DFT results

a learned potential, on a structure that the potential relaxed and DFT didn't predicts that Cu7TlS (P4/nmm) has a volume of the MLFF-optimized structure without DFT optimization of 14.27 Å^3/atom, a MLFF formation energy E_form of the MLFF-optimised structure without DFT re-optimisation of -0.075 eV/atom and a MLP-predicted formation energy with respect to competing phases for a structure relaxed by the MLP only, without DFT of 30 meV per atom.
a learned potential, on a structure that the potential relaxed and DFT didn't predicts that RuAl6Ge2 (#189) has a volume of the MLFF-optimized structure without DFT optimization of 16.38 Å^3/atom, a MLFF formation energy E_form of the MLFF-optimised structure without DFT re-optimisation of -0.205 eV/atom and a MLP-predicted formation energy with respect to competing phases for a structure relaxed by the MLP only, without DFT of 57 meV per atom.
a learned potential, on a structure that the potential relaxed and DFT didn't gives BaAlSi5 (#62) a volume of the MLFF-optimized structure without DFT optimization of 20.63 Å^3/atom, a MLFF formation energy E_form of the MLFF-optimised structure without DFT re-optimisation of -0.175 eV/atom and a MLP-predicted formation energy with respect to competing phases for a structure relaxed by the MLP only, without DFT of 48 meV per atom.
a learned potential, on a structure that the potential relaxed and DFT didn't predicts that Pt2Si (Fm-3m) has a volume of the MLFF-optimized structure without DFT optimization of 15.09 Å^3/atom, a MLFF formation energy E_form of the MLFF-optimised structure without DFT re-optimisation of -0.653 eV/atom and a MLP-predicted formation energy with respect to competing phases for a structure relaxed by the MLP only, without DFT of -67 meV per atom. As measured, Pt2Si (I4/mmm) has a volume of 15.49 Å³/atom (diffraction) and a formation enthalpy of -190 kJ/mol (298.15 K, calorimetry).
a learned potential, on a structure that the potential relaxed and DFT didn't gives B2AsP3 (#36) a volume of the MLFF-optimized structure without DFT optimization of 14.80 Å^3/atom, a MLFF formation energy E_form of the MLFF-optimised structure without DFT re-optimisation of -0.260 eV/atom and a MLP-predicted formation energy with respect to competing phases for a structure relaxed by the MLP only, without DFT of 74 meV per atom.
a learned potential, on a structure that the potential relaxed and DFT didn't gives Cu12Al4Si3 (#220) a volume of the MLFF-optimized structure without DFT optimization of 12.53 Å^3/atom, a MLFF formation energy E_form of the MLFF-optimised structure without DFT re-optimisation of -0.044 eV/atom and a MLP-predicted formation energy with respect to competing phases for a structure relaxed by the MLP only, without DFT of 111 meV per atom.
a learned potential, on a structure that the potential relaxed and DFT didn't predicts that KNa2Au2 (P42/mnm) has a volume of the MLFF-optimized structure without DFT optimization of 26.83 Å^3/atom, a MLFF formation energy E_form of the MLFF-optimised structure without DFT re-optimisation of -0.072 eV/atom and a MLP-predicted formation energy with respect to competing phases for a structure relaxed by the MLP only, without DFT of 105 meV per atom.
a learned potential, on a structure that the potential relaxed and DFT didn't gives Ba2BiH2 (I4/mmm) a volume of the MLFF-optimized structure without DFT optimization of 27.30 Å^3/atom, a MLFF formation energy E_form of the MLFF-optimised structure without DFT re-optimisation of -0.788 eV/atom and a MLP-predicted formation energy with respect to competing phases for a structure relaxed by the MLP only, without DFT of 6 meV per atom.
a learned potential, on a structure that the potential relaxed and DFT didn't gives Li6Eu2Cu3In8 (R-3m) a volume of the MLFF-optimized structure without DFT optimization of 20.09 Å^3/atom, a MLFF formation energy E_form of the MLFF-optimised structure without DFT re-optimisation of -0.292 eV/atom and a MLP-predicted formation energy with respect to competing phases for a structure relaxed by the MLP only, without DFT of 76 meV per atom.
a learned potential, on a structure that the potential relaxed and DFT didn't predicts that ScAlSi (#63) has a volume of the MLFF-optimized structure without DFT optimization of 17.29 Å^3/atom, a MLFF formation energy E_form of the MLFF-optimised structure without DFT re-optimisation of -0.467 eV/atom and a MLP-predicted formation energy with respect to competing phases for a structure relaxed by the MLP only, without DFT of 123 meV per atom.